Crystal & Space group & Case & Method & Remark & Result & experiment \\
\hline
M'-yttrium orthotantalate & - & - & PET-OMAD-S+D3(BJ) (machine-learned potential) & - & average volume per atom 12 Å³ per atom & volume 12.25 Å³/atom (diffraction) \\
LaCsSi2O6 & P4/mmm & - & rSCAN & - & calculated lowest direct bandgap 2.077 eV & - \\
AlGaCu2S2Se2 & C2 & - & SCAN & - & effective mass of electrons 0.17 m₀ & - \\
Ga4Fe3Mn & P4/mmm & with the lattice vectors of MnFe3Al4 & r2SCAN+rVV10 & doubtful: the cells may be in different spin or electronic states, so their differences needn't come from the stated change & net magnetic moment μ 1.2 μB/atom & - \\
aluminium nitride & - & +2.25% [11-20]/[1-100] shear strain & r²SCAN & - & effective mass of electrons 0.31 m₀ & - \\
SnNi2La2SiAs2 & P4mm & +1% (001) biaxial strain & HSE & - & calculated band-gap energy 0.0 eV & - \\
VTi2S2Se4 & P3m1 & - & rev-vdW-DF2 & - & average DOS within approximately ±0.2 eV of the Fermi level 0.406 states/eV per atom; spin polarization ratio near the Fermi energy -38.74 %; max. atomic spin moment ms 0.685 μB & - \\
zircon-type bismuth orthovanadate & - & -1.2% (001) biaxial strain & r²SCAN & - & average volume per atom 14 Å³ per atom & unstrained BiVO4 (I41/amd): volume 14.63 Å³/atom (diffraction) \\